Simulation summary

As measured, CdI2 (P63mc) has a smallest direct gap of 3.8 eV (at an unstated temperature, by optical reflectivity, on a single crystal). With PBE+D3(BJ), we obtain for 4H-CdI2 (P63mc) a computed direct gap Eg,dir of 2.311 eV.

Calculations on NbP2 (I4/mmm) (on the lattice of NbAs2) with vdW-DF-cx yield a DOS near EF (about ±0.2 eV) of 0.498 states/eV per atom and a mean Fermi velocity ⟨vF⟩ of 7.629 10⁵ m/s.